Within GAM, CrRu8 [I4/mmm] is found to have a density of states within about 0.2 eV of the Fermi level of 1.286 states/eV per atom.
Within HSE06, Sr2AgAl [P2_1/m] is found to have a density of states within about 0.2 eV of the Fermi level of 0.453 states/eV per atom.
In the lab, HfN (Fm-3m) shows a shear modulus of 202 GPa (cubic), a Young's modulus of 498 GPa (rock salt, orientation average from single-crystal elastic constants) and a Poisson's ratio of 0.25 (cubic). rock-salt HfN was studied in PBEsol, where its density of states within about 0.2 eV of the Fermi level equals 0.296 states/eV per atom, its mean Fermi velocity equals 11.13 10⁵ m/s, its shear modulus (Hill average) equals 177.9 GPa, its Young's modulus (Hill average) equals 443.7 GPa, its Poisson's ratio (Hill average) equals 0.247 and its longitudinal speed of sound in a polycrystal equals 6.135 km/s.
Nb3In [Pm-3n] (+2% biaxial strain in the (001) plane, other dimensions held) was studied in MS0, where its density of states within about 0.2 eV of the Fermi level equals 1.496 states/eV per atom, its energy relative to the unstrained cell equals 15.29 meV/atom and its mean in-plane stress, positive in tension equals 6.664 GPa.
Within PBEsol+SOC, Sr2CoGe [R3m] (-2% uniaxial strain along [0001]) is found to have a density of states within about 0.2 eV of the Fermi level of 1.043 states/eV per atom, an energy relative to the unstrained cell of 1.443 meV/atom and a uniaxial stress, positive in tension of -0.766 GPa.
Within HISS, CaGdSeS [P4mm] (remark: not the ground state) is found to have a density of states within about 0.2 eV of the Fermi level of 0.241 states/eV per atom, a spin polarisation near the Fermi level of 10.23 % and a largest spin moment on one atom of 7.112 μB.
Within MS1, NiAgCu5 [R3m] is found to have a density of states within about 0.2 eV of the Fermi level of 0.438 states/eV per atom.
CrIr7 [Fm-3m] was studied in LDA, where its density of states within about 0.2 eV of the Fermi level equals 0.874 states/eV per atom, its spin polarisation near the Fermi level equals 12.10 %, its shear modulus (Hill average) equals 248.9 GPa, its Young's modulus (Hill average) equals 614.1 GPa, its elastic constant C11 equals 648.0 GPa and its elastic constant C12 equals 252.1 GPa.
RuNiAl2 [P4/mmm] was studied in r2SCAN, where its density of states within about 0.2 eV of the Fermi level equals 0.212 states/eV per atom and its mean Fermi velocity equals 6.641 10⁵ m/s.
RuPt [P4/mmm] ([001]–[100] shear strain: +3.38%) was studied in rSCAN, where its density of states within about 0.2 eV of the Fermi level equals 1.332 states/eV per atom and its mean Fermi velocity equals 4.867 10⁵ m/s.
La3PbN2 [I4/mmm] (lattice parameters set to La3SnN2 values) was studied in WC, where its density of states within about 0.2 eV of the Fermi level equals 0.596 states/eV per atom.
Within PBEsol, HfPo [P6_3/mmc] is found to have a density of states within about 0.2 eV of the Fermi level of 0.474 states/eV per atom, a mean Fermi velocity of 2.386 10⁵ m/s, a shear modulus (Hill average) of 57.67 GPa, a Young's modulus (Hill average) of 142.2 GPa, an elastic constant C11 of 147.7 GPa and an elastic constant C12 of 44.01 GPa.
Cr2B3 [Cmcm] ([100]–[001] shear strain: +1.2%) was studied in r2SCAN, where its density of states within about 0.2 eV of the Fermi level equals 0.584 states/eV per atom, its energy relative to the unstrained cell equals 0.822 meV/atom and its shear stress equals 2.835 GPa.
Sn3TeS3Se2 [P3m1] was studied in MVS, where its density of states within about 0.2 eV of the Fermi level equals 0.096 states/eV per atom.
Within OFR2, LaNiSb [P63/mmc] (+3.6% biaxial strain in the (10-10) plane) is found to have a density of states within about 0.2 eV of the Fermi level of 0.555 states/eV per atom.
rock-salt HgSe [Fm-3m] was studied in r2SCAN+D3(BJ)-ATM, where its density of states within about 0.2 eV of the Fermi level equals 0.491 states/eV per atom and its mean Fermi velocity equals 6.277 10⁵ m/s.
Within r2SCAN, Hf2CrIr2CuGa2 [P-4m2] is found to have a density of states within about 0.2 eV of the Fermi level of 0.387 states/eV per atom, a spin polarisation near the Fermi level of 73.32 % and a largest spin moment on one atom of 3.240 μB.
Within r2SCAN, Sc3ZrNi2 [P4/mmm] is found to have a density of states within about 0.2 eV of the Fermi level of 1.020 states/eV per atom.
Zn4Cu3 [I4/mmm] was studied in MS-PBEl, where its density of states within about 0.2 eV of the Fermi level equals 0.221 states/eV per atom.
Within PBEsol, CoNiSi2 [P2_1] ([010]–[001] shear strain: +5.4%) is found to have a density of states within about 0.2 eV of the Fermi level of 0.407 states/eV per atom, an energy relative to the unstrained cell of 9.897 meV/atom and a shear stress of 5.344 GPa.
Ca2WTiO6 [C2/m] was studied in LDA, where its density of states within about 0.2 eV of the Fermi level equals 0.339 states/eV per atom.
Within MGGAC, RhSn2 [I4/mcm] (under biaxial strain of +1% in the (001) plane) is found to have a density of states within about 0.2 eV of the Fermi level of 0.361 states/eV per atom.
Measurements on unstrained Ni0.5Pt0.5 (alloy, Fm-3m) find an ordered moment of 0.28 μB (for Ni, magnetic diffuse neutron scattering). Within r2SCAN+rVV10, L10 NiPt [P4/mmm] ([001]–[100] shear strain: +1.5%) is found to have a density of states within about 0.2 eV of the Fermi level of 0.989 states/eV per atom, a mean Fermi velocity of 4.145 10⁵ m/s, a spin polarisation near the Fermi level of -61.44 %, a largest spin moment on one atom of 0.938 μB, an energy relative to the unstrained cell of 1.315 meV/atom and a shear stress of 2.169 GPa.
ZrCo5 [P6/mmm] was studied in r2SCAN, where its density of states within about 0.2 eV of the Fermi level equals 1.049 states/eV per atom, its spin polarisation near the Fermi level equals -59.01 %, its largest spin moment on one atom equals 1.812 μB and its energy relative to the F-43m structure equals 20.90 meV/atom.